Simulation summary

| Formula | Space group | Case | Theory | Remark | Result | experiment |
|---|---|---|---|---|---|---|
| alpha-PbO2-type GeO2 | - | - | HSE06 hybrid DFT | - | calculated band gap 3.98 eV | GeO2 (rutile, P42/mnm): band gap = 4.68 eV |
| YAuSn | P63mc | - | MACE-MPA-0 (machine-learned potential) | - | mean atomic volume 24.1 Å^3/atom | volume = 22.87 Å³/atom (diffraction) |
| LuLi2GaS4 | I-4 | - | PET-OMat-S (machine-learned potential) | - | formation energy per atom -1.34 eV atom⁻¹ | - |
| ZrSSe | P21/m | under biaxial strain of +0.75% in the (100) plane | rVV10 | without LO-TO splitting | highest optical phonon frequency at Γ 297 cm-1 | - |
| AuCrO2 | P63/mmc | - | LAK | not the ground state | formation energy per atom -1.71 eV atom⁻¹ | - |
| WNi2Au | P4/mmm | on the lattice of WNi2Cu | r2SCAN meta-GGA | - | ρ(300 K) 7.8 micro-ohm cm | - |
| MgSn2S2Se | I4/mmm | - | r2SCAN meta-GGA | doubtful: two programs disagree under PBEsol | conduction-band effective mass 0.30 m₀ | - |
| HgTlBiSnBr4 | Cm | - | r2SCAN+D3(BJ) | doubtful | hole effective mass (harmonic mean over directions) 0.365 m₀ | - |
| Nb4Mo | I4/m | - | GGA-PBEsol | - | softest optical mode frequency at q = 0 (negative if unstable) 167.2 cm-1 | - |
| TiPtTe4 | P-3m1 | - | optB88-vdW | - | softest optical mode frequency at q = 0 (negative if unstable) 25.55 cm-1 | - |
| Cs2Na2Mg4As3P | I4mm | under 8 GPa pressure | HSE06 hybrid DFT | - | calculated band gap 1.73 eV | - |
| Na2SnO3 | C2/c | - | GGA-PBEsol | - | mean atomic volume 14.7 Å^3/atom | - |